Simulation summary

| formula | symmetry | case | experiment | theory | volume [Å³/atom] |
|---|---|---|---|---|---|
| V6MnCo | Cmmm | under 2.5 GPa pressure | - | DFT-r2SCAN | 12.1 |
| NbW2Mo4 | C2/m | - | - | PET-MAD-S 1.6 (machine-learned potential) | 16.1 |
| Sr3Mg2Cu2As4 | P-3m1 | - | - | r²SCAN+rVV10 | 23.2 |
| Ti6C3S2 | C2/m | -2% biaxial strain in the (100) plane | - | DFT-HSE06 | 12.6 |
| ordered ZnS0.2Te0.8 | R-3m | - | - | DFT-PBEsol | 21.3 |
| Lu2SbTe | Fd-3m | - | - | PET-MAD-S 1.6 (machine-learned potential) | 27.3 |
| SrMgSn2Se4 | Imma | ordered Imma structure with 62% unlike-atom pairs | - | DFT-PBEsol | 26.0 |
| Rb2TeAt6 | I4/m | - | - | DFT-r2SCAN | 47.9 |
| BiTe | Fm-3m | - | volume = 33.85 Å³/atom (diffraction) | PET-OMAD-S (machine-learned potential) | 32.6 |
| ordered HfS1.5Te0.5 | C2/m | +1% strain applied along the [010] axis | - | rev-vdW-DF2 | 24.3 |
| Gd6CoTe2 | P-62m | -3% uniaxial strain along [0001] | - | MACE-MPA-0 (machine-learned potential) | 26.8 |
| IrCo4Ni | P3m1 | - | - | DFT (LDA) | 10.9 |
| In7GaP5Sb3 | R3m | - | - | DFT-PBEsol | 27.9 |
| Pb4SnSe3Te2 | I4mm | (001)-plane biaxial strain: -2% | - | DFT-r2SCAN | 30.8 |
| LiYI4 | P-1 | - | - | r²SCAN+D3(BJ) | 37.1 |
| PAt3 | R-3 | (0001)-plane biaxial strain: +0.75% | - | rev-vdW-DF2 | 37.9 |
| AgCuCdSiTe4 | I-4 | -0.8% biaxial strain in the (001) plane | - | PET-OMat-S (machine-learned potential) | 30.3 |
| VCrPt6 | P4/mmm | (001)-plane biaxial strain: +1.5% | - | BEEF-vdW | 15.5 |
| PbZnS2O8 | P-3 | - | - | DFT-r2SCAN | 12.5 |
| monoclinic sodium azide | - | - | - | vdW-DF3-opt1 | 13.7 |
| Ti3TaZn2C2 | P3m1 | - | - | HISS+SOC | 13.7 |
| MnFe2Ga3 | Cmmm | - | - | DFT-PBEsol | 12.6 |
| CV2 | P-3m1 | - | CV2 (Pbcn): volume = 10.99 Å³/atom (diffraction) | HISS | 10.3 |
| Mo3VS8 | P-6m2 | (0001)-plane biaxial strain: -1.5% | - | vdW-DF2 | 19.7 |